Simulation summary

## CaGa2O4 in P212121
PBEsol results
K_0: 111 GPa

## 1T-TaSe2 in #164
rev-vdW-DF2 results
density: 8.61 g/cm³
energy above the lowest-energy combination of other phases: 19 meV atom⁻¹
DOS(E_F): 0.52 per eV per atom
measured: density = 8.569 g/cm³ (1T)

## monoclinic Bi2Y5O6F9 in #5
r2SCAN results
E_f: -3.64 eV/atom

## sphalerite (ZnS)
a fit to the RPA's screening (on r2SCAN's bands) results
range-separation parameter μ: 1.28 Å⁻¹

## tetragonal AlAcLi2S4 in #121
r2SCAN results
shear modulus G: 31 GPa
elastic modulus: 80 GPa

## trigonal Al2Ga2Li5 in #164
PBEsol results
density: 2.80 g/cm³
energy above the lowest-energy combination of other phases: -18 meV atom⁻¹
DOS(E_F): 0.16 per eV per atom

## monoclinic SnHfZn2N4 in #7
PBEsol results
K_0: 151 GPa

## monoclinic Bi4Se5S in #12
r2SCAN+rVV10 results
total magnetic moment per atom: 0.00 Bohr magnetons per atom

## 1T-ZrTe2 in P-3m1
r2SCAN+D4 results
E_f: -1.06 eV/atom
measured: formation enthalpy = -294.1 kJ/mol (powder, 298.15 K, fluorine combustion calorimetry)

## cubic Rb2Ge2O3 in #199
TASK results
calculated E_g,dir^TASK − E_g,fund^TASK: 0.02 eV

## tetragonal PdRhNaSb(112) surface in #129
PBEsol results
surface energy per unit area: 0.58 J m-2

## tetragonal MoV5Ge2 in #115, spin-orbit: if heavy
isotropic Eliashberg theory in r2SCAN results
superconducting transition temperature from isotropic Eliashberg theory: 17.8 K